DFT results

| Formula | Symmetry | System | Functional | Remark | E_f [eV per atom] | measured |
|---|---|---|---|---|---|---|
| tetragonal KBiHf2O6 | I-42m, No. 121 | - | r2SCAN+rVV10 | - | -2.9 | - |
| trigonal RbCrMo2O8 | P-3, No. 147 | - | PBE+U | - | -2.2 | - |
| monoclinic CoFe | P2/c, No. 13 | - | PET-OMat-S (machine-learned potential) | - | 0.0 | - |
| trigonal CSi2 | P3m1, No. 156 | - | DFT-LDA | - | 0.4 | - |
| trigonal Co3PdMn2 | P3m1, No. 156 | - | MACE-MPA-0 (machine-learned potential) | - | 0.1 | - |
| NiAs-type titanium monotelluride | - | - | GGA-PBE | - | -0.6 | - |
| hexagonal Al4SbPS3 | P-6m2, No. 187 | - | GGA-PBE | - | -0.3 | - |
| cubic Ga4Sb3P | P-43m, No. 215 | - | DFT-LDA | doubtful: it includes the strain energy of another functional's geometry | -0.2 | - |
| tetragonal TiVO4 | I-4m2, No. 119 | - | GGA-PBEsol | doubtful: it includes the strain energy of another functional's geometry | -2.8 | - |
| rhombohedral TiHf | R-3m, No. 166 | - | r²SCAN | doubtful: it includes the strain energy of another functional's geometry | 0.1 | - |
| monoclinic Hf2CrN3 | C2/c, No. 15 | - | GGA-PBEsol | - | -1.5 | - |
| 2H-tantalum(IV) sulfide | - | - | PBE+D3(BJ) | - | -1.2 | formation enthalpy -354 kJ/mol, or -1.223 eV/atom (powder, Kubaschewski's thermochemical tables) |
| tetragonal Hg4CBr4 | I4/mmm, No. 139 | - | PET-OMat-S (machine-learned potential) | - | 0.3 | - |
| tetragonal YGaN2 | I41/amd, No. 141 | - | SevenNet-l3i5 (machine-learned potential) | - | -0.8 | - |
| monoclinic PtN6H12O4 | C2/m, No. 12 | - | DFT-LDA | doubtful: it includes the strain energy of another functional's geometry | -0.8 | - |
| trigonal HgMgSe2 | P3m1, No. 156 | P3m1-ordered, unlike-pair fraction 12% | RPBE | doubtful: it includes the strain energy of another functional's geometry | -0.6 | - |